Calculated properties

According to r²SCAN, K$_2$TlAsBr$_6$ in R3, no. 146 (in the K$_2$TlAsCl$_6$ lattice) has a total (electronic + ionic) dielectric constant of 15.6.

At the GGA-PBEsol level, Li$_2$MgZnH$_6$ in R3, no. 146 (P = 12 GPa) shows a total (electronic + ionic) dielectric constant of 12.1.

At the GGA-PBEsol level, Cd$_2$Br$_3$Cl$_3$ in C2, no. 5 (P = 1 GPa) shows a total (electronic + ionic) dielectric constant of 7.6.

According to GGA-PBEsol, Cs2Na2HgAs2 in R-3m (remark: doubtful) has a total (electronic + ionic) dielectric constant of 9.8.

At the GGA-PBEsol level, SiGe$_3$O$_8$ in P$\bar{4}$, no. 81 shows a total (electronic + ionic) dielectric constant of 5.0.

According to r²SCAN, ZrMo$_2$O$_8$ in C2/c, no. 15 (-0.8% strain applied along the [010] axis) has a total (electronic + ionic) dielectric constant of 13.7.

According to r²SCAN, CuInSiTe$_4$ in I$\bar{4}$, no. 82 has a total (electronic + ionic) dielectric constant of 11.7.

At the r²SCAN level, Li$_2$Na$_2$ZrS$_3$Se in P1, no. 1 shows a total (electronic + ionic) dielectric constant of 6.4.

According to GGA-PBEsol, Sc2In2AlN5 in R3m has a total (electronic + ionic) dielectric constant of 38.3.

According to r²SCAN, MgZn$_3$O$_4$ in Pm, no. 6 has a total (electronic + ionic) dielectric constant of 8.0.

At the r²SCAN level, Pt$_2$IBr$_3$ in P1, no. 1 shows a total (electronic + ionic) dielectric constant of 6.7.

At the GGA-PBEsol level, BaSr$_3$S$_4$ in P4/mmm, no. 123 shows a total (electronic + ionic) dielectric constant of 12.9.

According to r²SCAN, CsLi$_2$ScBr$_6$ in R$\bar{3}$, no. 148 has a total (electronic + ionic) dielectric constant of 7.4.

According to r2SCAN+D3(BJ)-ATM, TiSi$_3$C$_4$ in Pmm2, no. 25 has a total (electronic + ionic) dielectric constant of 13.7.

At the GGA-PBEsol level, Rb2TeO2F4 in C2/m shows a total (electronic + ionic) dielectric constant of 7.8.

At the GGA-PBEsol level, monoclinic AgCNS ([010], [100] shear strain component = +3%) shows a total (electronic + ionic) dielectric constant of 13.0.

At the GGA-PBEsol level, In$_2$P$_2$S$_2$Te$_5$Se in P1, no. 1 (+1% strain applied along the [010] axis) (remark: doubtful) shows a total (electronic + ionic) dielectric constant of 19.8.

At the GGA-PBEsol level, wurtzite-stannite MgCu$_2$SiS$_4$ (under biaxial strain of -3.6% in the (010) plane, other dimensions fixed) shows a total (electronic + ionic) dielectric constant of 8.9.

At the GGA-PBEsol level, Sc$_2$ZnSnN$_4$ in Pm, no. 6 (remark: doubtful) shows a total (electronic + ionic) dielectric constant of 13.7.

At the GGA-PBEsol level, BaCaPH in P6$_3$mc, no. 186 shows a total (electronic + ionic) dielectric constant of 13.2.

In experiments on PbGeTeO6 (P312), the static permittivity is 21 (trigonal layered, ordered Ge/Te octahedra, ceramic, along c, 300 K, dielectric measurement). According to r²SCAN, PbGeTeO$_6$ in P312, no. 149 has a total (electronic + ionic) dielectric constant of 16.9.

As measured, unstrained Ba2LaNbO6 (C2/m) has a static permittivity of 45 (Hakki-Coleman resonator). According to r²SCAN, Ba2LaNbO6 in C2/m (-1% uniaxial strain along [010]) has a total (electronic + ionic) dielectric constant of 45.2.

According to r²SCAN, Zn$_2$Ga$_3$ScO$_8$ in R$\bar{3}$m, no. 166 has a total (electronic + ionic) dielectric constant of 11.9.

At the GGA-PBEsol level, SnGe$_3$Si$_2$N$_8$ in R3m, no. 160 shows a total (electronic + ionic) dielectric constant of 16.5.

According to r²SCAN, kesterite Ag$_2$ZnSnS$_4$ (remark: doubtful) has a total (electronic + ionic) dielectric constant of 9.6.

Measurements on MgTiO3 (R-3) find a static permittivity of 17 (ceramic, at 5 GHz). At the N12 level, lithium niobate-type MgTiO$_3$ shows a total (electronic + ionic) dielectric constant of 23.0.

According to LDA, ScAsO$_3$ in R3m, no. 160 (in the YAsO$_3$ lattice) has a total (electronic + ionic) dielectric constant of 23.3.

According to r²SCAN, CdZn$_7$Se$_2$Te$_6$ in Pmm2, no. 25 (under biaxial strain of +1.6% in the (010) plane, other dimensions fixed) has a total (electronic + ionic) dielectric constant of 11.1.

Experiment gives HfSe2 (CdI2 type, P-3m1) a static permittivity of 38.2 (in the basal plane, 298 K, infrared reflectance). At the r²SCAN level, HfSe$_2$ in Pbca, no. 61 (remark: doubtful) shows a total (electronic + ionic) dielectric constant of 24.3.

According to GGA-PBEsol, Zn$_2$TiPbO$_6$ in R3, no. 146 has a total (electronic + ionic) dielectric constant of 31.4.

According to GGA-PBEsol, Ca$_2$BN$_2$Cl in R$\bar{3}$m, no. 166 has a total (electronic + ionic) dielectric constant of 8.2.

At the r²SCAN level, CaBi$_2$ZrO$_6$ in R3, no. 146 (P = 4.5 GPa) shows a total (electronic + ionic) dielectric constant of 38.3.